{"formula": "magnesite (MgCO₃)", "xc": "GGA-PBE", "mean atomic volume [Å3/atom]": 9.6, "experimental value": "volume 9.29 Å³/atom (diffraction)"}